We ran the RPA on formation and cohesion (on r2SCAN's orbitals) on SrMnO2 (space group P2/c) and found that its RPA cohesive energy is 4.63 eV per atom.

We ran QSGW on Rb2LiScF6 (space group Fm-3m) and found that its calculated bandgap energy is 14.4 eV.

When calcite-type VBO3 is calculated with r2SCAN+U, the magnetization M is 0.4 Bohr magnetons per atom. Experimentally, it has a net moment of 0.362 μB/atom (from static magnetisation).

When CaPd3O4 (space group Pm-3n) is calculated with DFT-r2SCAN, the formation energy from the elements is -1.3 eV per atom.

We ran r2SCAN+rVV10 on Mg2Si5N8 (10-1) (space group Cc) (remark: may be polar) and found that its surface energy is 2.5 J m-2.

When the (2-1-13) surface of CuFeO3 (space group R-3) is calculated with DFT-r2SCAN, the surface energy is 1.1 J m-2.

When YMn2GeC (100) (space group Cmcm) is calculated with DFT-r2SCAN, the vacuum work function is 3.9 eV.

When Ca2CoRu3Ge4 (space group P-4m2) is calculated with DFT-r2SCAN, the formation energy from the elements is -0.5 eV per atom.

We ran DFT-r2SCAN on NbB (space group R-3m) and found that its formation energy from the elements is -0.7 eV per atom.

When Fe5Ge2 (01-18) (space group R-3m) is calculated with r2SCAN+rVV10, the vacuum work function is 4.6 eV.

We ran DFT-r2SCAN on Ba3Ca2Si2N6 (space group C2/c) and found that its magnetization M is 0.0 Bohr magnetons per atom.

We ran DFT-r2SCAN on CaV2O5 (space group Pmmn) and found that its maximum local magnetic moment is 0.70 Bohr magnetons, its μ_0M_s is 0.00 T and its energy gain of the FM state over the most stable alternative spin configuration is -19 meV per magnetic atom.

When InAl2N3 (space group Cmc21) is calculated with DFT-r2SCAN, the volumetric mass density is 4.89 g/cc, the formation energy ΔEcp relative to the most competing phases is 42 meV per atom and the cohesive energy is 5.07 eV per atom.

When P2Cl4 (space group P21/c) is calculated with rev-vdW-DF2, the volumetric mass density is 2.10 g/cc and the formation energy ΔEcp relative to the most competing phases is 36 meV per atom.

We ran DFT-r2SCAN on NaNbO2 (0001) (space group P63/mmc) (remark: may be polar) and found that its surface energy is 1.9 J m-2.

When Fe5Pd7 (space group P4/mmm) is calculated with DFT-r2SCAN, the maximum local magnetic moment is 3.53 Bohr magnetons, the μ_0M_s is 1.28 T, the magnitude of the spin polarisation of the Fermi-level density of states is 56 % and the energy gain of the FM state over the most stable alternative spin configuration is 34 meV per magnetic atom.

When V3Si2O8 (space group Pc) is calculated with r2SCAN+U, the bulk modulus B is 186 GPa.

When YRh2Si2 (space group I4/mmm) is calculated with DFT-r2SCAN, the magnetization M is 0.0 Bohr magnetons per atom.

When MgCN2 (space group I-42d) is calculated with DFT-r2SCAN, the formation energy from the elements is -0.7 eV per atom. In experiments on MgCN2 (R-3m), the formation enthalpy is -60.3 kcal/mol (298 K).

When K3CoI5 (space group Pnma) is calculated with r2SCAN+U+rVV10, the magnetization M is 0.0 Bohr magnetons per atom.

We ran DFT-r2SCAN on Li6PdZn2 (space group R-3m) and found that its magnetization M is 0.0 Bohr magnetons per atom.

We ran PBEsol+DMFT at 600 K with a fixed double counting, paramagnetic on MgMn2 (space group P63/mmc) (double counting: fixed, bands: pbesol, kelvin: 600) and found that its charge gap of the paramagnetic DMFT solution is 0.0 eV, its largest long-lived local moment along one axis in paramagnetic DMFT is 3.22 Bohr magnetons and its largest DMFT instantaneous on-site magnetic moment (z component) is 3.44 Bohr magnetons.

When Ag2CdSnTe3S (space group Cm) is calculated with DFT-HSE06, the calculated bandgap energy is 0.6 eV.

When CuZn2V2O8 (space group P-1) is calculated with r2SCAN+U+rVV10, the magnetization M is 0.0 Bohr magnetons per atom.

When Ti3Si2 (space group P4/mbm) is calculated with isotropic Eliashberg theory in r2SCAN, the Tc obtained from the isotropic Eliashberg equations with the r²SCAN functional is 0.0 K.

We ran DFT-r2SCAN on BeAl2S4 (space group I-42m) and found that its magnetization M is 0.0 Bohr magnetons per atom.

We ran DFT-r2SCAN on K2Mg3H8 (space group Cmmm) and found that its G-modulus is 32 GPa and its E is 76 GPa.

When Ti2VO5 (space group C2/c) is calculated with DFT-HSE06, the calculated bandgap energy is 1.3 eV.

We ran DFT-r2SCAN on Ti6CN2 (space group C2/m) and found that its magnetization M is 0.0 Bohr magnetons per atom.

When PbZrO4 (space group I41/a) is calculated with DFT-PBEsol, the magnetization M is 0.0 Bohr magnetons per atom.

We ran DFT-r2SCAN on CaLaMgTaO6 (space group P21) and found that its magnetization M is 0.0 Bohr magnetons per atom.

We ran r2SCAN+rVV10 on Rb2GeBr6 (space group Fm-3m) and found that its average volume per atom is 31 Å³/atom.